HSE06 gives CaSnSe2 (R-3m) a theoretical smallest direct gap of 1.44 eV.
HSE06 gives the thallium sulfide Tl3S2 (P21/m, #11) a theoretical smallest direct gap of 1.34 eV.
HSE06 gives the lutetium magnesium chromium sulfide LuMg2Cr3S8 (R-3m, #166) a theoretical smallest direct gap of 2.77 eV.
HSE06 predicts that Hg2Cd2ZnSe5 (C2) has a theoretical smallest direct gap of 0.93 eV.
r2SCAN+U gives the manganese iron niobium oxide Mn2FeNbO6 (R3, #146) a theoretical smallest direct gap of 1.88 eV.
HSE06 gives half-Heusler GaLiSi a theoretical smallest direct gap of 2.14 eV and a bandgap calculated with spin–orbit coupling (SOC) of 0.52 eV.
HSE06 gives the potassium lithium ruthenium hydride K2LiRuH6 (P-3m1, #164) a theoretical smallest direct gap of 2.46 eV.
r2SCAN gives the magnesium nickel oxide MgNi2O3 (I4/mmm, #139) a theoretical smallest direct gap of 2.69 eV.
HSE06 gives InGaAsP (R3m) a theoretical smallest direct gap of 0.71 eV and a bandgap calculated with spin–orbit coupling (SOC) of 0.59 eV.
HSE06 gives In2O3 (Ima2) a theoretical smallest direct gap of 1.97 eV, a theoretical density of 7.24 g/cm^3 and a ΔE vs. competing phases of 146 meV per atom. In the lab, In2O3 (cubic bixbyite, Ia-3) shows a density of 7.17 g/cm³ (298 K). In the lab, In2O3 (cubic, Ia-3) shows a band gap of 2.8 eV (direct).
HSE06 predicts that the magnesium aluminum oxide Mg7Al22O40 (Cm, #8) has a theoretical smallest direct gap of 5.60 eV.
HSE06 predicts that the silver cobalt fluoride AgCoF5 (C2/c, #15) has a theoretical smallest direct gap of 2.96 eV, a theoretical density of 4.30 g/cm^3 and a ΔE vs. competing phases of -8 meV per atom.
HSE06 predicts that Ca3As2P (P-62m, #189) has a theoretical smallest direct gap of 1.65 eV.
HSE06 predicts that the rubidium strontium iodide RbSrI3 (Cmcm, #63) has a theoretical smallest direct gap of 4.84 eV.
HSE06 predicts that Sr2P2Se6 (P21/c, #14) has a theoretical smallest direct gap of 3.23 eV, a theoretical density of 4.29 g/cm^3 and a ΔE vs. competing phases of -137 meV per atom.
HSE06 predicts that Sr3OTe2 (C2/c, #15) has a theoretical smallest direct gap of 3.30 eV.
HSE06 predicts that strontium disulfide (I4/mcm, #140) has a theoretical smallest direct gap of 3.03 eV.
HSE06 gives CaSb4Te7 (P-3m1) a theoretical smallest direct gap of 0.61 eV.
HSE06 predicts that the cadmium zinc selenide Cd2ZnSe3 (Imm2, #44) has a theoretical smallest direct gap of 1.67 eV. In experiments on Cd2ZnSe3 (alloy, P63mc), the band gap is 1.99 eV (295 K, photoluminescence).
HSE06 gives the barium arsenide BaAs2 (Pc, #7) a theoretical smallest direct gap of 0.93 eV.
HSE06 predicts that Al2SiSe (I-42d, #122) has a theoretical smallest direct gap of 1.97 eV and a bandgap calculated with spin–orbit coupling (SOC) of 1.77 eV.
HSE06 gives K4Mg3H10 (I4/mmm) a theoretical smallest direct gap of 4.83 eV.
HSE06 gives the cadmium beryllium sulfide CdBeS2 (Pna21, #33) a theoretical smallest direct gap of 3.63 eV and a bandgap calculated with spin–orbit coupling (SOC) of 3.62 eV.
HSE06 gives C3A (I4/mmm, #139) a theoretical smallest direct gap of 4.40 eV.